[vdW-DF-cx] rhombohedral AgTaO₃ (No. 161): atomic volume = 12.1 Å^3/atom; vs measured: volume 12.10 Å³/atom (diffraction)
[diffusion Monte Carlo] SeCl₄ (No. 15), structure from r2SCAN with the rVV10 vdW correction: E_coh = 1.86 eV/atom
[PBE+D3] CeNi₂Al₃ (No. 191): magnetization M = 0.00 μ_B/atom
[HISS] Na2Te (Fm-3m), on the r2SCAN+rVV10 structure: calculated direct band gap = 3.26 eV
[DFT (LDA)] mullite-type Bi₂Ga₄O₉: elastic constant C33 = 220 GPa, elastic constant C44 = 65.9 GPa, elastic constant C66 = 76.6 GPa
[r²SCANh] antifluorite K₂S: a = 7.406 Å; vs measured: a = 7.39 Å (fluorite, X-ray diffraction)
[GLLB-SC] Tl₂Cu₂SnS₄ (No. 72), with r2SCAN cell and atomic positions: calculated direct band gap = 1.71 eV
[DD-r²SCANH with spin-orbit coupling] wulfenite (PbMoO₄), with r2SCAN cell and atomic positions: calculated direct band gap = 4.36 eV
[SCAN] A15 Mo₃Ga (No. 223): ΔHf = -0.19 eV/atom; vs measured: formation enthalpy -66.4 kJ/mol, or -0.172 eV/atom (powder, high-temperature direct synthesis calorimetry)
[PET-OMat, Reuss's bound at 300 K, on a structure that the potential relaxed and DFT didn't] post-perovskite CaIrO₃: bulk modulus K = 151 GPa; vs measured: bulk modulus 180.2 GPa (powder, in situ x-ray diffraction under pressure)
[r²SCAN0] Cs₂W₃O₉(TeO₃) (No. 173): rigidity modulus μ of the isotropic aggregate = 30.7 GPa, Young's modulus (isotropic average) = 78.6 GPa, orientation-averaged Poisson's ratio = 0.279, elastic constant C11 = 164 GPa, elastic constant C12 = 70.3 GPa, elastic constant C13 = 30.2 GPa
[vdW-DF2] half-Heusler TiNiSn: a = 6.086 Å; vs measured: a = 5.941 Å (AgAsMg type, powder)
[r²SCAN+D4] CoCO₃ (No. 167): ΔHf = -1.41 eV/atom; vs measured: formation enthalpy -713 kJ/mol, or -1.478 eV/atom (298 K)
[HSE06+D3] gadolinium gallium garnet (Gd₃Ga₅O₁₂): spin moment per Gd atom = 6.89 μ_B
[DFT-PBEsol] AsI3 (R-3) (remark: it relaxed far from the starting structure): calculated bandgap = 2.02 eV; vs measured: band gap 2.54 eV (single crystal, linear extrapolation to 0 K)
[revPBE] Mn₅Si₃O₁₂ (No. 230): calculated direct band gap = 0.66 eV